DFT results

compound; symmetry; system; experiment; functional; remark; result
In3AlB2N6; P31m; -; -; PET-OMat-S (machine-learned potential); without LO-TO splitting; highest-frequency Γ mode without LO–TO splitting 1022 cm^-1
ordered In0.75Ga0.25Se; P3m1; -; -; r²SCAN+D4; -; electron band mass 0.11 mₑ
CGe2PbSi2; P3m1; -; -; PET-OMat-S (machine-learned potential); -; ΔH_f 0.54 eV per atom
ordered W0.5Mo0.5S3; P4/mmm; pressure: 4 GPa; -; DFT (PBEsol); doubtful; density of electronic states g(E) within roughly 0.2 eV on either side of the Fermi level 0.601 states/eV per atom
titanium monoxide (TiO); Pm-3m; -; TiO (phase not stated): Debye temperature = 410 K; PET-OMat-S (machine-learned potential); -; "longitudinal wave velocity of the polycrystalline aggregate 8.967 km/s; aggregate shear-wave velocity V_S 5.146 km/s; elastic Debye temperature θ_D 759.4 K"
Au3Pd3Sn2; Pmm2; pressure: 12 GPa; -; RPBE; -; density of electronic states g(E) within roughly 0.2 eV on either side of the Fermi level 0.362 states/eV per atom
T2-MgAl2C2; P-3m1; -; a = 3.377, c = 5.817 Å (298 K, diffraction); DFT (PBE); -; "lattice parameter a 3.394 Å; c 5.828 Å; density 2.921 g/cm³; average nearest-neighbour interatomic distance 2.114 Å"
nickel (Ni); Fm-3m; -1.5% isotropic strain within the (001) plane; unstrained Ni (Fm-3m): ordered moment = 0.6 μB (for Ni, reduced to saturation at 0 K); WC; -; "density of electronic states g(E) within roughly 0.2 eV on either side of the Fermi level 1.678 states/eV per atom; average electron speed at the Fermi level 2.822 10⁵ m/s; spin polarisation of the electronic states near the Fermi level -79.29 %; highest spin magnetic moment among all atomic sites 0.680 μB"
PdCd3; Pm-3m; on the lattice of PdAu3; -; DFT (LDA); doubtful; density of electronic states g(E) within roughly 0.2 eV on either side of the Fermi level 0.276 states/eV per atom
α-titanium; -; ε_[1-100] = +1.5%, uniaxial; -; DFT (PBE); -; avg. transverse strain ε_T -0.473 %
As4Ga3In3P2; Pm; -; -; MACE-MPA-0 (machine-learned potential); -; volume per atom 25.6 A^3/atom
cubic calcium hafnate; -; -; CaHfO3 (Pnma): formation enthalpy = -433 kcal/mol, or -3.755 eV/atom (298 K); PW91; doubtful: it includes the strain energy of another functional's geometry; ΔH_f -3.23 eV per atom